Q: What does PBE give for VTi$_{3}$O$_{8}$ (Cmmm)?
A: The magnetic moment is 0.08 μB/atom.

Task: estimate the PBE result for RuNbO4 (Cmmm) (+1.6% uniaxial strain along [100], other dimensions held).
Answer: density of states within about 0.2 eV of the Fermi level 0.537 states/eV per atom, spin polarisation near the Fermi level -44.31 %, largest spin moment on one atom 0.648 μB, energy relative to the unstrained cell 4.096 meV/atom and uniaxial stress, positive in tension 7.109 GPa

Task: estimate the r²SCAN result for AlBN2 (P3m1) (+3% biaxial strain in the (0001) plane).
Answer: calculated band gap 4.46 eV

Task: estimate the PBEsol result for α-quartz GeO$_{2}$.
Answer: electron effective mass 0.40 m_e

Task: estimate the PBEsol result for AgRbCl$_{2}$ (P4/mmm).
Answer: shear modulus (Hill average) 10.12 GPa, Young's modulus (Hill average) 27.16 GPa, elastic constant C11 40.89 GPa, elastic constant C12 32.04 GPa and elastic constant C13 12.23 GPa

Experimentally, K (Im-3m) has a volume of 72.23 Å³/atom (78 K, diffraction).
Task: estimate the SevenNet-l3i5 (machine-learned potential) result for hcp K.
Answer: volume 75.0 Å³/atom

Q: What does LDA give for Ti2IrPtSi4 (Pm)?
A: The density of states within about 0.2 eV of the Fermi level is 0.434 states/eV per atom.

Task: estimate the LDA result for Fe$_{2}$CoMn (C2/m) (+1.12% shear strain between [100] and [010]).
Answer: magnetic moment 0.00 μB/atom

Task: estimate the BLYP result for a sheet of HfSiTe (+1% biaxial strain in its plane).
Answer: work function 4.49 eV

Q: What does LDA give for TiTaV$_{2}$C$_{4}$ (P2/c) (+1.5% biaxial strain in the (100) plane)?
A: The density of states within about 0.4 eV of the Fermi level is 0.453 states/eV per atom.

Task: estimate the r2SCAN+rVV10 result for Al$_{4}$N$_{3}$P (P$\bar{6}$m2).
Answer: electron effective mass 0.13 m_e

Task: estimate the MACE-MPA-0 (machine-learned potential) result for Ni$_{3}$Pt$_{3}$FeCr (P$\bar{4}$m2).
Answer: bulk modulus 213 GPa

Task: estimate the r²SCAN result for LuYSi$_{2}$O$_{7}$ (C2) (+1.6% uniaxial strain along [001]).
Answer: electron effective mass 0.50 m_e

Task: estimate the PBE result for L10 MnIr (P4/mmm) (+2.4% biaxial strain in the (110) plane).
Answer: density of states within about 0.4 eV of the Fermi level 1.128 states/eV per atom, largest spin moment on one atom 2.542 μB, energy relative to the unstrained cell 18.54 meV/atom and mean in-plane stress, positive in tension 8.925 GPa

Task: estimate the PBEsol+D3 result for CuAu-ordered AlGaAs$_{2}$ (P$\bar{4}$m2).
Answer: hole mass (harmonic mean over directions) 0.127 m_e

Q: What does PBE+U give for OsCoLiO$_{4}$ (P4$_{1}$22)?
A: The largest spin moment on one atom is 2.520 μB.

Task: estimate the LAK result for SnNiSb$_{2}$ (R3m).
Answer: density of states within about 0.2 eV of the Fermi level 0.590 states/eV per atom and mean Fermi velocity 6.007 10⁵ m/s

When unstrained RuSrO3 (Pnma) is measured, the ordered moment is 1.4 μB (for Ru, neutron powder diffraction).
Q: What does PBE give for RuSrO$_{3}$ (Imma) (+1.5% biaxial strain in the (001) plane, other dimensions held)?
A: The density of states within about 0.2 eV of the Fermi level is 0.385 states/eV per atom, the spin polarisation near the Fermi level is -60.57 %, the largest spin moment on one atom is 1.087 μB, the energy relative to the unstrained cell is 6.145 meV/atom and the mean in-plane stress, positive in tension is 5.117 GPa.

Q: What does HSE06 give for Ti$_{3}$ZrO$_{8}$ (C222)?
A: The calculated band gap is 3.79 eV.

In the lab, ZnO (wurtzite, P63mc) at ambient pressure shows a band gap of 3.35 eV (300 K, direct).
Q: What does GW (G₀W₀@PBE) give for ZnO (at 8 GPa)?
A: The calculated smallest direct gap is 2.183 eV.

Q: What does vdW-DF2 give for TaTi$_{4}$N$_{5}$ (Immm)?
A: The density of states within about 0.2 eV of the Fermi level is 0.516 states/eV per atom.

Task: estimate the PBEsol result for Al$_{2}$YbGdO$_{6}$ (P$\bar{3}$m1) (remark: 4f moments left out).
Answer: magnetic moment 0.70 μB/atom

Q: What does r²SCAN give for AlGa$_{5}$N$_{6}$ (P3m1)?
A: The mean electronic relative permittivity is 5.316 and the long-wavelength refractive index (mean over directions) is 2.306.

Task: estimate the PBEsol result for AlInCu$_{2}$O$_{4}$ (P$\bar{3}$m1) (remark: doubtful).
Answer: hole mass (harmonic mean over directions) 3.175 m_e

Task: estimate the GW (G₀W₀@PBEsol) result for SiGe (Pmm2) (+2.4% biaxial strain in the (001) plane).
Answer: calculated smallest direct gap 0.651 eV

Measurements on PbZr0.5Ti0.5O3 (alloy, P4mm) find a refractive index of 2.54 (film, ellipsometry at 633 nm). Measurements on PbZr0.5Ti0.5O3 (perovskite, P4mm) find an electronic permittivity of 5.64 (film, spectroscopic ellipsometry).
Q: What does PBEsol give for TiZrPb$_{2}$O$_{6}$ (P4mm) (-3% uniaxial strain along [110])?
A: The lowest optical phonon at the zone centre (negative if imaginary) is 35.98 cm⁻¹, the mean electronic relative permittivity is 6.622 and the long-wavelength refractive index (mean over directions) is 2.573.

Task: estimate the PET-OMat-S (machine-learned potential) result for TaSi$_{2}$CGe$_{2}$ (P3m1).
Answer: volume 15.8 Å³/atom

Task: estimate the r²SCAN result for Sn2PbSi5 (Cmm2).
Answer: density 4.750 g/cm³, mean distance to the nearest neighbour 2.489 Å, lattice constant a 8.245 Å, lattice constant b 8.363 Å, lattice constant c 5.932 Å and mean distance from the Pb site to its 4 nearest neighbours 2.695 Å

Q: What does GLLB-SC give for a sheet of Sc2Se2Te (+1.5% biaxial strain in its plane)?
A: The hole mass (harmonic mean over directions) is 0.384 m_e.

As measured, InAgSe2 (I-42d) has a volume of 27.00 Å³/atom (diffraction).
Q: What does PBEsol give for chalcopyrite InAgSe$_{2}$ (I$\bar{4}$2d)?
A: The volume is 27.3 Å³/atom.

Q: What does SevenNet-l3i5 (machine-learned potential) give for Hf2ZrNbO8 (Amm2)?
A: The bulk modulus is 167 GPa.

Task: estimate the GLLB-SC result for SnHfS4 (P3m1).
Answer: calculated smallest direct gap 2.557 eV